Simulation summary

According to DFT-PBEsol, orthorhombic Mo₂C has an electronic density of states near the Fermi level (within about 0.4 eV) of 0.561 states/eV per atom.
According to DFT (LDA), GaInP₂ (C2/m, monoclinic) has an electronic density of states near the Fermi level (within about 0.4 eV) of 0.474 states/eV per atom.
At the RPBE level, ScTaC2 (R-3m) (remark: doubtful: it includes the strain energy of another functional's geometry) shows a heat of formation of -0.8 eV/atom.
According to PET-MAD-S 1.6 (machine-learned potential), a neutral Ga-on-As antisite in Ga3AsSb2 (P3m1) (24-atom cell, from the pure elements) has an E_form of 1.4 eV.
According to DFT-r2SCAN, face-centered cubic Ag has an incompressibility of 104 GPa. Experiment gives it a bulk modulus of 100.7 GPa (fcc).
According to DFT (LDA), the (100) surface plane of HfZrAs₄ (Pmn2₁, orthorhombic) (slab thickness = 5.5 Å) has an electronic density of states near the Fermi level (within about 0.2 eV) of 0.442 states/eV per atom.
At the PET-MAD-S 1.6 (machine-learned potential) level, Ta₄As₃P (C2, monoclinic) shows an incompressibility of 162 GPa.
According to r²SCAN+D3(BJ), an atomically thin sheet of CdCl₂ (R3̄m, rhombohedral) (3 ML) has a computed lowest direct band-gap energy E_dir of 4.367 eV. As measured, bulk CdCl2 (R-3m) has a band gap of 6.4 eV (single crystal, near-normal-incidence reflectance).
According to DFT-PBE, a neutral O vacancy (next to 1 Ta) in Ba₂ScTaO₆ (Amm2, orthorhombic) (30-atom simulation cell) has a largest displacement of a host atom of 0.140 Å.
At the PBE+D3(BJ) level, an atomically thin sheet of Ga₂TeSe (P3m1, trigonal) (1-layer) (remark: doubtful) shows an electron affinity χ of 4.2 eV.
At the DFT-r2SCAN level, the (100) surface plane of ThPd₂Si₂ (I4/mmm, tetragonal) (slab thickness = 4.2 Å) shows an electronic density of states near the Fermi level (within about 0.2 eV) of 0.595 states/eV per atom.
At the DFT-r2SCAN level, a neutral C vacancy in SrC₂-II (C2/c, monoclinic) (24-site supercell, μ_Sr at the Sr-rich limit) shows an E_form of 2.9 eV.